DFT results

When HgMn$_{2}$SSe$_{2}$ (Imm2, orthorhombic) is calculated with MACE-MPA-0 (machine-learned potential), the lowest Γ-point phonon frequency excluding acoustic modes (imaginary reported as negative) is 29.77 1/cm. We ran DFT (PBE) on GeHfN$_{2}$ (R-3m, rhombohedral) (remark: without LO-TO splitting) and found that its maximum zone-center phonon frequency (no LO-TO splitting) is 551 1/cm. When Nb$_{4}$S$_{5}$Se$_{3}$ (P3m1, trigonal) (+3% biaxial strain in (0001), no Poisson relaxation) is calculated with PBE+D3(BJ) (remark: doubtful), the average DOS within approximately ±0.4 eV of the Fermi level is 0.715 states/eV per atom. We ran DFT (PBEsol) on wurtzite gallium phosphide (P6$_{3}$mc, hexagonal) ((10-10)-plane biaxial strain: -0.8%) and found that its volume is 20 Å3/atom. Measurements on unstrained GaP (F-43m) find a volume of 20.24 Å³/atom (diffraction).